We ran TPSS on ordered W0.5Mo0.5O2 (Cmmm, orthorhombic) and found that its DOS within ~0.2 eV of EF is 0.295 states/eV per atom.
When Pd (Fm-3m, cubic) (+1.6% (110) biaxial strain) is calculated with GFN1-xTB (tight binding), the strain energy is 1.639 meV per atom and the direction-averaged in-plane stress σip (positive for tension) is 1.546 GPa.
When Au5Sn (R32, rhombohedral) (at 20 GPa) is calculated with vdW-DF-cx, the lowest zone-centre optic mode frequency (negative when imaginary) is 70.85 cm⁻¹.
We ran HISS on CaLa2NSi (P4/mmm, tetragonal) and found that its lowest zone-centre optic mode frequency (negative when imaginary) is 80.60 cm⁻¹.
We ran HISS+SOC on Ba2Cu (P-3m1, trigonal) and found that its mean atomic volume is 51.0 Å³/atom.
We ran r2SCAN meta-GGA on K2O4RbRe (I-4, tetragonal) (at 10 GPa) and found that its calculated Eg^dir is 2.718 eV.
When Ta2RhNiCu2Al2 (P-4m2) is calculated with HSE06 hybrid DFT, the formation energy per atom is -0.42 eV/atom.
We ran DFT (PBEsol) on AgCuHfTi (P4mm, tetragonal) and found that its formation energy per atom is -0.11 eV/atom.
We ran r2SCAN meta-GGA on Cs2KRbAu4Se4 (Imm2) and found that its me* is 0.42 m₀.
When As3B2Ga4Sb3 (P3m1, trigonal) is calculated with r2SCAN meta-GGA, the mean atomic volume is 22.7 Å³/atom.
When CdMgS3Zn (P3m1, trigonal) (-2.4% (0001) biaxial strain) is calculated with r2SCAN meta-GGA, the calculated E_gap is 2.24 eV.
When GeLu2MgO6 (R3, rhombohedral) (at the lattice parameters of MgIn2GeO6) is calculated with DFT (PBEsol), the static k value is 13.2.
We ran DFT (PBEsol) on Cu2Se2SiSrTe2 (C2, monoclinic) (remark: doubtful) and found that its static k value is 14.1.
We ran DD-RSH-CAM on MgZn2PBr3 (Pm) and found that its calculated E_gap is 3.84 eV.
When NbSi2V2 (P4/mbm, tetragonal) is calculated with DFT (PBEsol), the formation energy per atom is -0.55 eV/atom.
When rock salt CdS ([111] axis strained uniaxially by +0.5%) is calculated with MACE-MPA-0 (machine-learned potential), the mean atomic volume is 20.9 Å³/atom. In the lab, unstrained CdS (F-43m) shows a volume of 24.81 Å³/atom (diffraction).
We ran PBEsol0+SOC on PbZnSeTe (P3m1) and found that its calculated E_gap is 0.59 eV.
When Cs2HfCl4Br2 (C2/m) (+1% biaxial strain in the (100) plane) is calculated with r2SCAN meta-GGA, the unit-cell parameter a is 12.87 angstrom, the length of lattice vector b is 7.505 angstrom, the c is 6.251 angstrom, the density ρ is 4.101 g cm⁻³, the mean NN distance is 2.769 angstrom and the minimum first-shell coordination distance d_min of Br is 2.626 angstrom.
When ordered Sr0.5Ca0.5In2O4 (F-43m, cubic) is calculated with DFT (PBEsol), the me* is 0.30 m₀.
When Co2PdY3 (P4/mmm, tetragonal) is calculated with DFT (PBEsol), the magnetic moment is 0.16 Bohr magnetons per atom.
When La2RhPd (P4/mmm) is calculated with r2SCAN meta-GGA (remark: doubtful), the Fermi velocity averaged over the Fermi surface is 5.201 10⁵ m/s.
We ran PET-OMAD-S (machine-learned potential) on AsC2SnZr4 (P-6m2, hexagonal) and found that its lowest zone-centre optic mode frequency (negative when imaginary) is 74.25 cm⁻¹.
When MgYAu2Ga2 (P-3m1) is calculated with DFT (PBEsol) (remark: without LO-TO splitting), the top zone-centre optical mode is 244 cm⁻¹.
When AuSn (P6/mmm) (on the lattice of CuSn) is calculated with HSE03, the calculated E_gap is 0.00 eV. As measured, unstrained AuSn (B8_1, P63/mmc) has a band gap of 0 eV (a metal, no gap).